Calculated properties

derived from r2SCAN and from AFQMC on cohesion (with the RPA's size correction) run on chalcopyrite-type LiN2P finished: AFQMC cohesive energy density = 0.500 eV/Å³
r2SCAN+U run on Co2O5Sr2 [Pm, #6] finished: atomic volume = 13.2 Å³ per atom [observed: Co2O5Sr2 (Ima2): volume = 13.36 Å³/atom (diffraction)]
hybrid DFT (HSE06) run on powellite (calcium molybdate) finished: calculated direct gap Eg^dir = 4.88 eV [observed: band gap = 4.76 eV (single crystal, optical absorption edge)]
r2SCAN+rVV10 run on Cl9K4NTc2 [P4/mmm, #123] finished: maximum magnetic moment on an individual atom = 0.72 μ_B, Js = 0.00 T, energy by which FM order is favored over the best competing order = -58 meV per magnetic atom
hybrid DFT (HSE06) run on CdClS2Sb [Pnma, #62] finished: calculated band gap = 2.41 eV
a learned potential, on a structure that the potential relaxed and DFT didn't run on MoP8Pd [P-31c, #163] finished: V_MLIP (MLIP-relaxed geometry, not DFT-relaxed) = 15.14 Å³ per atom, MLIP formation energy (MLIP-relaxed structure, no DFT relaxation) = -0.331 eV per atom, energy relative to competing phases from a machine-learning potential, on a geometry optimized with the potential but not with DFT = 7 meV/atom
DFT-PBE run on Fe7Ge6Mg4 [Im-3m, #229] finished: maximum magnetic moment on an individual atom = 1.95 μ_B, Js = 0.44 T, modulus of the electron spin polarization P(EF) = 36 %
DFT-PBE run on Lu3NiOs5 [R-3m, #166] finished: atomic volume = 17.2 Å³ per atom
DFT-PBE run on B4Ca2Cu2Pt9 [P6/mmm, #191] finished: formation enthalpy = -0.46 eV per atom
r2SCAN+rVV10 run on Ba2Eu2N2O [I4/mmm, #139] (remark: the magnetic order is undecided) finished: magnetization M = 1.93 Bohr magnetons per atom
r2SCANh run on Ca3F3N [Pm-3m, #221] finished: calculated direct gap Eg^dir = 3.26 eV, ρ = 2.92 g/cm³, E_hull (compound itself excluded from the hull) = 33 meV/atom
DFT (r2SCAN) run on S2Se9Y6 [Pm, #6] finished: modulus of rigidity (G) = 40 GPa, Young's modulus = 101 GPa
r2SCAN+rVV10 run on C16Cl6PdRb4 [Pm, #6] finished: modulus of rigidity (G) = 37 GPa, Young's modulus = 93 GPa
GW (G0W0 from HSE06) run on AcCoH6 [R-3m, #166], start: HSE06 finished: calculated band gap = 3.58 eV
DFT (r2SCAN) run on Ag2Gd3In [P-3m1, #164] finished: ρ = 8.76 g/cm³, E_hull (compound itself excluded from the hull) = 3 meV/atom, cohesive energy per atom = 3.74 eV per atom, N(EF) = 0.85 per eV per atom
DFT (r2SCAN) run on Zr4Ir2N [Fd-3m] finished: ρ = 10.58 g/cm³, E_hull (compound itself excluded from the hull) = -15 meV/atom, cohesive energy per atom = 7.17 eV per atom, N(EF) = 0.74 per eV per atom
hybrid DFT (HSE06) run on AuF2Li [R-3m, #166] finished: calculated direct gap Eg^dir = 3.54 eV
HSEsol run on BaCdS2 [Pnma, #62] finished: magnetization M = 0.00 Bohr magnetons per atom
DFT (r2SCAN) run on AuF2Gd3O4 [P-1, #2] finished: maximum magnetic moment on an individual atom = 6.86 μ_B, Js = 0.00 T, energy by which FM order is favored over the best competing order = -2.6 meV per magnetic atom
DFT (r2SCAN) run on IrK2LiO6 [Fm-3m, #225] finished: formation enthalpy = -1.15 eV per atom
DFT (r2SCAN) run on Sb3ZnZr5 [P6_3/mcm, #193] finished: −ΔE_rxn for F2 uptake = 9.53 eV per molecule, first-step gravimetric F2 capacity = 16.1 %
DFT (r2SCAN) run on PtSSi [P2_1/c, #14] finished: calculated band gap = 1.05 eV
DFT (r2SCAN) run on Bi4Gd2O9 [P4_2/mcm, #132] finished: maximum magnetic moment on an individual atom = 6.86 μ_B, Js = 0.00 T, energy by which FM order is favored over the best competing order = -1 meV per magnetic atom
DFT (r2SCAN) run on C9Os2W8 [R-3m, #166] finished: formation enthalpy = -0.04 eV per atom